DFT results

1. tetragonal Al2Ru intermetallic (P4/mmm): OFR2 formation energy per atom -0.50 eV per atom
2. monoclinic bismuth selenide iodide (P2_1/m): optPBE-vdW formation energy per atom -0.60 eV per atom [experiment: BiSeI (Pnma): formation enthalpy -103 kJ/mol (at 298 K, by electromotive force measurements)]